Calculated properties

Q: What does DFT-r2SCAN give for NpB2 in P6/mmm?
A: The largest site-resolved magnetic moment is 2.63 Bohr magnetons, the saturation magnetisation μ_0M_s is 0.97 T, the absolute spin polarisation at the Fermi level is 31 % and the FM stabilisation energy against the most favourable competing order is 12 meV per magnetic atom.
Experiment gives NpB2 (P6/mmm) a saturation moment per atom of 0.1 μB (AlB2 type, approximate, magnetization).

Task: estimate the DFT-HSE06 result for NaLa₂₃V₇O₄₄(PO₄) in #1 (remark: the magnetic order is undecided).
Answer: largest site-resolved magnetic moment 1.44 Bohr magnetons, saturation magnetisation μ_0M_s 0.13 T and FM stabilisation energy against the most favourable competing order 0.0 meV per magnetic atom

Q: What does DFT-r2SCAN give for MnFeCo₂ in #225?
A: The largest site-resolved magnetic moment is 3.14 Bohr magnetons, the saturation magnetisation μ_0M_s is 2.31 T, the absolute spin polarisation at the Fermi level is 29 % and the FM stabilisation energy against the most favourable competing order is 259 meV per magnetic atom.

Task: estimate the r²SCAN+U result for BaSrLaFe2O6F in P4/nmm.
Answer: largest site-resolved magnetic moment 3.85 Bohr magnetons, saturation magnetisation μ_0M_s 0.00 T and FM stabilisation energy against the most favourable competing order -298 meV per magnetic atom

Task: estimate the DFT-r2SCAN result for Y₃Si₂ in #186.
Answer: largest site-resolved magnetic moment 0.02 Bohr magnetons, saturation magnetisation μ_0M_s 0.01 T and absolute spin polarisation at the Fermi level 2 %

Task: estimate the r²SCAN+rVV10 result for Ag₈Be₄Sn₂TaMoTe₁₆ in #1 (remark: the magnetic order is undecided).
Answer: largest site-resolved magnetic moment 1.47 Bohr magnetons, saturation magnetisation μ_0M_s 0.04 T and FM stabilisation energy against the most favourable competing order -1 meV per magnetic atom

Q: What does DFT-r2SCAN give for Mn₃Ni₅ in #65?
A: The largest site-resolved magnetic moment is 3.59 Bohr magnetons, the saturation magnetisation μ_0M_s is 0.75 T, the absolute spin polarisation at the Fermi level is 52 % and the FM stabilisation energy against the most favourable competing order is -23 meV per magnetic atom.

Q: What does DFT-r2SCAN give for ScFe2 in Fd-3m?
A: The largest site-resolved magnetic moment is 2.45 Bohr magnetons, the saturation magnetisation μ_0M_s is 0.89 T, the absolute spin polarisation at the Fermi level is 29 % and the FM stabilisation energy against the most favourable competing order is 148 meV per magnetic atom.
Experimentally, ScFe2 (P63/mmc) has a net moment of 0.773 μB/atom (at 4 K, from magnetisation isotherms, on a powder).

Q: What does DFT-r2SCAN give for Fe₃Si in #221?
A: The largest site-resolved magnetic moment is 2.65 Bohr magnetons, the saturation magnetisation μ_0M_s is 1.90 T, the absolute spin polarisation at the Fermi level is 5 % and the FM stabilisation energy against the most favourable competing order is 131 meV per magnetic atom.
Experimentally, Fe3Si (DO3 ordered, Fm-3m) has an ordered moment of 1.35 μB (for Fe, polarized neutron diffraction). Experimentally, Fe3Si (Fm-3m) has a saturation magnetisation of 1.24 T.

Q: What does HSEsol give for LiGdHg7Cd7Te8Se8 in P1?
A: The largest site-resolved magnetic moment is 7.01 Bohr magnetons and the saturation magnetisation μ_0M_s is 0.08 T.

Task: estimate the DFT-r2SCAN result for half-Heusler TiNiSb.
Answer: largest site-resolved magnetic moment 0.47 Bohr magnetons, saturation magnetisation μ_0M_s 0.00 T, absolute spin polarisation at the Fermi level 0.00 % and FM stabilisation energy against the most favourable competing order -10 meV per magnetic atom

Task: estimate the DFT-r2SCAN result for PdTiF₆ in #148.
Answer: largest site-resolved magnetic moment 1.45 Bohr magnetons, saturation magnetisation μ_0M_s 0.00 T and FM stabilisation energy against the most favourable competing order -9 meV per magnetic atom

Task: estimate the DFT-r2SCAN result for TaPt in Pmma (remark: the magnetic order is undecided).
Answer: largest site-resolved magnetic moment 0.25 Bohr magnetons, saturation magnetisation μ_0M_s 0.00 T, absolute spin polarisation at the Fermi level 0.00 % and FM stabilisation energy against the most favourable competing order -3 meV per magnetic atom

Q: What does r²SCAN+U give for Al₃VO₆ in #7?
A: The largest site-resolved magnetic moment is 1.51 Bohr magnetons, the saturation magnetisation μ_0M_s is 0.00 T and the FM stabilisation energy against the most favourable competing order is -1 meV per magnetic atom.

Q: What does DFT-r2SCAN give for CaNd₆N₇ in #148 (remark: 4f moments left out; the magnetic order is undecided)?
A: The largest site-resolved magnetic moment is 0.09 Bohr magnetons, the saturation magnetisation μ_0M_s is 0.02 T and the absolute spin polarisation at the Fermi level is 26 %.

Q: What does DFT-r2SCAN give for Fe(SO₄)F in #85?
A: The largest site-resolved magnetic moment is 3.97 Bohr magnetons, the saturation magnetisation μ_0M_s is 0.00 T and the FM stabilisation energy against the most favourable competing order is -90 meV per magnetic atom.
As measured, Fe(SO4)F (C2/c) has an ordered moment of 4.32 μB (for Fe, at 2 K, by neutron diffraction).

Task: estimate the DFT-r2SCAN result for Zn₃Co₄N₅ in #119 (remark: the magnetic order is undecided).
Answer: largest site-resolved magnetic moment 1.49 Bohr magnetons, saturation magnetisation μ_0M_s 0.00 T and absolute spin polarisation at the Fermi level 0.00 %

Q: What does DFT-r2SCAN give for MnNi₂CdSb₂ in #122?
A: The largest site-resolved magnetic moment is 4.01 Bohr magnetons, the saturation magnetisation μ_0M_s is 0.44 T, the absolute spin polarisation at the Fermi level is 4 % and the FM stabilisation energy against the most favourable competing order is 32 meV per magnetic atom.

Task: estimate the DFT-HSE06 result for NiV2O6 in Pmma (remark: the magnetic order is undecided).
Answer: largest site-resolved magnetic moment 1.71 Bohr magnetons and saturation magnetisation μ_0M_s 0.20 T

Task: estimate the DFT-r2SCAN result for Hf₁₂Ti₃₅Ru in #6.
Answer: largest site-resolved magnetic moment 0.67 Bohr magnetons, saturation magnetisation μ_0M_s 0.00 T and absolute spin polarisation at the Fermi level 0.00 %

Q: What does r²SCAN+rVV10 give for FeTh₈Ru₇Te₈ in #216?
A: The largest site-resolved magnetic moment is 0.64 Bohr magnetons.

Task: estimate the r²SCANh result for Ca₈Ge₁₅RuO₄₀ in #6 (remark: the magnetic order is undecided).
Answer: largest site-resolved magnetic moment 1.12 Bohr magnetons and saturation magnetisation μ_0M_s 0.03 T

Task: estimate the r²SCAN+rVV10 result for Cs₃GdF₆ in #206 (remark: the magnetic order is undecided).
Answer: largest site-resolved magnetic moment 6.84 Bohr magnetons, saturation magnetisation μ_0M_s 0.32 T and FM stabilisation energy against the most favourable competing order 0.0 meV per magnetic atom

Task: estimate the DFT-r2SCAN result for FeNb₂O₆ in #60 (remark: the magnetic order is undecided).
Answer: largest site-resolved magnetic moment 3.44 Bohr magnetons, saturation magnetisation μ_0M_s 0.45 T and FM stabilisation energy against the most favourable competing order 0.0 meV per magnetic atom
Experimentally, FeNb2O6 (Pbcn) has an ordered moment of 3.87 μB (for Fe, 4.2 K).